Crystal  Symmetry  Case  Theory  Remark  Result  experiment
Ga4As3Bi  Pmm2  pressure: 8 GPa  PBEsol  -  maximum first-shell bond length around arsenic 2.402 Å; change in cell volume -9.912 %  -
SnGeSb4Te8  P1  -  SevenNet-l3i5+D3(BJ) (machine-learned potential)  -  Hill-averaged shear modulus GH 13.92 GPa; Young's modulus (Voigt–Reuss–Hill average) 36.56 GPa  -
ScIn2B3N6  P31m  -  PBEsol  doubtful  directional harmonic mean hole mass ⟨1/mh*⟩⁻¹ 1.698 m₀  -
MoTe2  -  freestanding sheet  PBE  without LO-TO splitting  highest Γ-point phonon frequency 286 cm-1  -
HfPtSi  F-43m  -  PBE  -  directional harmonic mean hole mass ⟨1/mh*⟩⁻¹ 0.417 m₀; Hill-averaged shear modulus GH 65.82 GPa; Young's modulus (Voigt–Reuss–Hill average) 174.1 GPa; elastic constant C11 227.6 GPa; elastic constant C12 130.7 GPa  -
KScSn2O6  Pmm2  -  MACE-MPA-0 (machine-learned potential)  without LO-TO splitting  highest Γ-point phonon frequency 696 cm-1  -
CaMn2Pb2  I4/mmm  ferromagnetic (100) planes stacked antiferromagnetically  r2SCAN+rVV10  -  electronic density of states near the Fermi level (within about 0.4 eV) 0.528 states/eV per atom; maximum spin magnetic moment on a single atom 4.026 μB  -
vacancy-ordered double perovskite Cs2TiCl6  -  -  HSE03  -  computed direct band gap 3.382 eV  -
CoPt  Pm-3m  -  revPBE  -  atomic volume 14.0 Å^3/atom  CoPt (P4/mmm): volume = 13.34 Å³/atom (diffraction)
ScCu2  I4/mmm  -  r2SCAN  -  atomic volume 14.9 Å^3/atom  -
tetrataenite (NiFe)  -  biaxial ε∥ = -0.5%, (001) plane  r2SCAN  -  atomic volume 11.1 Å^3/atom  unstrained NiFe (P4/mmm): volume = 11.49 Å³/atom (diffraction)
Ag  Fm-3m  -  PBE  -  K0 91 GPa  bulk modulus = 103.6 GPa